First-principles data

As measured, LiBr (NaCl structure, Fm-3m) at ambient pressure has a density of 3.464 g/cm³. As measured, LiBr (rock-salt, Fm-3m) at ambient pressure has a = 5.5 Å (powder X-ray diffraction). DFT (r2SCAN) gives rock salt LiBr (external pressure of 1.5 GPa) a lattice parameter a of 5.377 Å, a theoretical density of 3.711 g cm⁻³, an average nearest-neighbor distance of 2.688 Å, a shortest bond length from Li to its first coordination sphere of 2.688 Å, a longest Li–neighbour distance in the first coordination sphere of 2.688 Å and a dilatation ΔV/V of -4.328 %.
When MnPd2Ge (Fm-3m) is measured, a = 6.174 Å (L21, 298 K). DFT-PBEsol gives L21 MnPd2Ge a lattice parameter a of 6.121 Å, a theoretical density of 9.858 g cm⁻³, an average nearest-neighbor distance of 2.651 Å, a shortest bond length from Pd to its first coordination sphere of 2.651 Å and a longest Pd–neighbour distance in the first coordination sphere of 2.651 Å.
DFT-PBEsol predicts that an isolated sheet of Fe2STe (+4.8% in-plane uniaxial strain perpendicular to the shortest lattice vector) (remark: doubtful) has a lattice parameter a of 3.609 Å, a unit cell dimension b of 7.483 Å, an average nearest-neighbor distance of 2.207 Å, a thickness t measured between outermost atomic centres of 3.196 Å, a shortest bond length from S to its first coordination sphere of 2.125 Å and a longest S–neighbour distance in the first coordination sphere of 2.148 Å.
DFT-PBE predicts that Pb2ZrTiO6 (Amm2) has a lattice parameter a of 4.027 Å, a unit cell dimension b of 8.028 Å, a unit-cell parameter c of 8.878 Å, a theoretical density of 7.516 g cm⁻³ and an average nearest-neighbor distance of 2.039 Å.
PBE+D3(BJ) predicts that monoclinic P4S3Se3 (Cm) (biaxially strained by +2.4% in the (001) plane) has a lattice parameter a of 13.11 Å, a unit cell dimension b of 3.564 Å, a unit-cell parameter c of 8.795 Å, a theoretical density of 3.697 g cm⁻³, an average nearest-neighbor distance of 2.319 Å and a shortest bond length from Se to its first coordination sphere of 2.316 Å.
DFT-PBEsol gives orthorhombic Ga8PAs6Sb (Pmm2) a lattice parameter a of 8.057 Å, a unit cell dimension b of 8.061 Å, a unit-cell parameter c of 5.670 Å, a theoretical density of 5.231 g cm⁻³, an average nearest-neighbor distance of 2.436 Å and a shortest bond length from Ga to its first coordination sphere of 2.371 Å.
PBE+U gives monoclinic Li6PdV2F18 (C2) a lattice parameter a of 14.85 Å, a unit cell dimension b of 8.801 Å, a unit-cell parameter c of 4.723 Å and a conventional-cell β of 90.40 degrees.
DFT-PBE gives tetragonal CsRbSn2Br6 (P4/mmm) a lattice parameter a of 5.892 Å, a unit-cell parameter c of 23.57 Å, a theoretical density of 3.796 g cm⁻³ and an average nearest-neighbor distance of 3.177 Å.
DFT-PBEsol predicts that trigonal SnGe3 (P-3m1) (biaxially strained by -1.6% in the (0001) plane) has a lattice parameter a of 4.095 Å, a unit-cell parameter c of 13.80 Å, a theoretical density of 5.577 g cm⁻³, an average nearest-neighbor distance of 2.492 Å, a shortest bond length from Ge to its first coordination sphere of 2.456 Å and a longest Ge–neighbour distance in the first coordination sphere of 2.575 Å.
DFT-PBE gives Cd4Zn4STe7 (Cm) (+2% biaxial strain in the (100) plane) a lattice parameter a of 19.14 Å, a unit cell dimension b of 4.543 Å, a unit-cell parameter c of 15.20 Å, a theoretical density of 5.308 g cm⁻³, an average nearest-neighbor distance of 2.673 Å and a shortest bond length from Zn to its first coordination sphere of 2.402 Å.
DFT-PBEsol predicts that monoclinic Ga2NP (Cm) has a lattice parameter a of 18.19 Å, a unit cell dimension b of 3.501 Å, a unit-cell parameter c of 5.770 Å, a theoretical density of 5.002 g cm⁻³, an average nearest-neighbor distance of 2.058 Å and a conventional-cell β of 90.12 degrees.
DFT-PBE gives orthorhombic Cd8SSeTe6 (Pmm2) (biaxially strained by +0.5% in the (100) plane) a lattice parameter a of 4.550 Å, a unit cell dimension b of 18.40 Å, a unit-cell parameter c of 6.468 Å, a theoretical density of 5.447 g cm⁻³, an average nearest-neighbor distance of 2.749 Å and a shortest bond length from Se to its first coordination sphere of 2.705 Å.
DFT-PBEsol predicts that tetragonal In4P2AsSb (P-4m2) (biaxially strained by -0.75% in the (001) plane) has a lattice parameter a of 4.276 Å, a unit-cell parameter c of 12.29 Å, a theoretical density of 5.307 g cm⁻³, an average nearest-neighbor distance of 2.604 Å, a shortest bond length from As to its first coordination sphere of 2.629 Å and a longest As–neighbour distance in the first coordination sphere of 2.629 Å.
DFT-PBE gives rhombohedral LaYCr2O6 (R3) (external pressure of 5 GPa) a lattice parameter a of 5.463 Å, a unit-cell parameter c of 13.07 Å, a theoretical density of 6.308 g cm⁻³, an average nearest-neighbor distance of 2.029 Å, a shortest bond length from Y to its first coordination sphere of 2.246 Å and a longest Y–neighbour distance in the first coordination sphere of 2.480 Å.
DFT-PBE predicts that YAl5N6 (P3m1) (+1.5% biaxial strain in the (11-20) plane) has a lattice parameter a of 3.251 Å, a unit-cell parameter c of 15.97 Å, a theoretical density of 3.539 g cm⁻³, an average nearest-neighbor distance of 1.950 Å, a shortest bond length from Y to its first coordination sphere of 2.129 Å and a longest Y–neighbour distance in the first coordination sphere of 2.386 Å.
DFT-PBE predicts that ZrW5N6 (P-31m) has a lattice parameter a of 4.999 Å, a unit-cell parameter c of 5.822 Å, a theoretical density of 14.42 g cm⁻³, an average nearest-neighbor distance of 2.196 Å, a shortest bond length from W to its first coordination sphere of 2.179 Å and a longest W–neighbour distance in the first coordination sphere of 2.224 Å.
DFT-PBE gives trigonal CdCo5O6 (P3m1) (external pressure of 8 GPa) a lattice parameter a of 3.186 Å, a unit-cell parameter c of 16.04 Å, a theoretical density of 5.926 g cm⁻³, an average nearest-neighbor distance of 1.945 Å and an average nearest-neighbor distance at the 4-coordinate Co site of 1.935 Å.
PBE+U predicts that monoclinic KCrW2O8 (C2/m) has a lattice parameter a of 9.420 Å, a unit cell dimension b of 5.849 Å, a unit-cell parameter c of 7.822 Å and a conventional-cell β of 91.30 degrees.
r2SCAN+rVV10 predicts that orthorhombic PbSnSSe (Amm2) has a lattice parameter a of 4.250 Å, a unit cell dimension b of 4.201 Å, a unit-cell parameter c of 11.78 Å, a theoretical density of 6.901 g cm⁻³, an average nearest-neighbor distance of 2.698 Å and a shortest bond length from Se to its first coordination sphere of 2.652 Å.
PBE+D3(BJ) gives trigonal TiTaSnS6 (P3m1) (external pressure of 4 GPa) a lattice parameter a of 3.408 Å, a unit-cell parameter c of 16.33 Å, a theoretical density of 5.457 g cm⁻³ and an average nearest-neighbor distance of 2.463 Å.
DFT-PBE predicts that Si2GeSn (R3m) (-0.5% uniaxial strain along [11-20]) has a lattice parameter a of 4.110 Å, a unit-cell parameter c of 20.34 Å, a theoretical density of 4.156 g cm⁻³, an average nearest-neighbor distance of 2.471 Å, a shortest bond length from Ge to its first coordination sphere of 2.414 Å and a longest Ge–neighbour distance in the first coordination sphere of 2.589 Å.
DFT-PBEsol gives orthorhombic Mn2InB2 (Cmmm) a lattice parameter a of 2.863 Å, a unit cell dimension b of 12.41 Å, a unit-cell parameter c of 2.866 Å, a theoretical density of 8.030 g cm⁻³, an average nearest-neighbor distance of 2.062 Å and a shortest bond length from In to its first coordination sphere of 2.617 Å.
DFT-PBE gives tetragonal Al3As2Sb (I-4m2) (biaxially strained by +2% in the (001) plane) a lattice parameter a of 4.255 Å, a unit-cell parameter c of 17.30 Å, a theoretical density of 3.736 g cm⁻³, an average nearest-neighbor distance of 2.549 Å, a shortest bond length from Sb to its first coordination sphere of 2.660 Å and a longest Sb–neighbour distance in the first coordination sphere of 2.660 Å.
DFT-PBE gives tetragonal CoNiZnSn (P4mm) (biaxially strained by -2.4% in the (001) plane) a lattice parameter a of 3.032 Å, a unit-cell parameter c of 5.939 Å, a theoretical density of 9.177 g cm⁻³, an average nearest-neighbor distance of 2.582 Å, a shortest bond length from Zn to its first coordination sphere of 2.564 Å and a longest Zn–neighbour distance in the first coordination sphere of 3.032 Å.
DFT (LDA) predicts that zinc blende SnGe has a lattice parameter a of 6.057 Å, a theoretical density of 5.718 g cm⁻³, an average nearest-neighbor distance of 2.623 Å and a minimum Sn–neighbor distance d_min of 2.623 Å.
As measured, Cs2ZnBr4 (Pnma) has a = 10.196, b = 7.77, c = 13.517 Å (diffraction, on the paper's own axes). DFT (r2SCAN) predicts that orthorhombic Cs2ZnBr4 (Pnma) (uniaxially strained by +1.5% along [010]) has a lattice parameter a of 10.26 Å, a unit cell dimension b of 7.865 Å, a unit-cell parameter c of 13.49 Å, a theoretical density of 3.970 g cm⁻³, an average nearest-neighbor distance of 2.777 Å and a shortest bond length from Zn to its first coordination sphere of 2.408 Å.
rev-vdW-DF2 gives monoclinic WMoTe4 (Cm) a lattice parameter a of 14.27 Å, a unit cell dimension b of 3.557 Å, a unit-cell parameter c of 6.161 Å, a theoretical density of 8.483 g cm⁻³, an average nearest-neighbor distance of 2.740 Å and a conventional-cell β of 98.28 degrees.
rev-vdW-DF2 gives PbCdSnTe4 (R3m) (-1.5% uniaxial strain along [0001]) a lattice parameter a of 4.449 Å, a unit-cell parameter c of 38.42 Å, a theoretical density of 7.177 g cm⁻³, an average nearest-neighbor distance of 3.062 Å, a shortest bond length from Pb to its first coordination sphere of 3.202 Å and a longest Pb–neighbour distance in the first coordination sphere of 3.223 Å.
DFT-PBEsol gives Fe5Co4Pd (P4/m) a lattice parameter a of 6.373 Å, a unit-cell parameter c of 2.816 Å, a theoretical density of 9.019 g cm⁻³, an average nearest-neighbor distance of 2.435 Å, a shortest bond length from Pd to its first coordination sphere of 2.573 Å and a longest Pd–neighbour distance in the first coordination sphere of 2.816 Å.
Experimentally, LaZn (Pm-3m) has a = 3.76 Å (diffraction). DFT-PBEsol predicts that LaZn (Pm-3m) has a lattice parameter a of 3.687 Å, a theoretical density of 6.769 g cm⁻³ and an average nearest-neighbor distance of 3.193 Å.
DFT-PBEsol predicts that HfGeSi4O12 (C2) (at 3 GPa) has a lattice parameter a of 8.847 Å, a unit cell dimension b of 4.719 Å, a unit-cell parameter c of 11.02 Å, a theoretical density of 4.010 g cm⁻³, an average nearest-neighbor distance of 1.655 Å and a shortest bond length from O to its first coordination sphere of 1.620 Å.
DFT-PBE predicts that orthorhombic In3GaSb4 (Amm2) (external pressure of 6 GPa) has a lattice parameter a of 4.437 Å, a unit cell dimension b of 8.896 Å, a unit-cell parameter c of 12.56 Å, a theoretical density of 6.038 g cm⁻³, an average nearest-neighbor distance of 2.681 Å and an average nearest-neighbor distance at the 4-coordinate Sb site of 2.721 Å.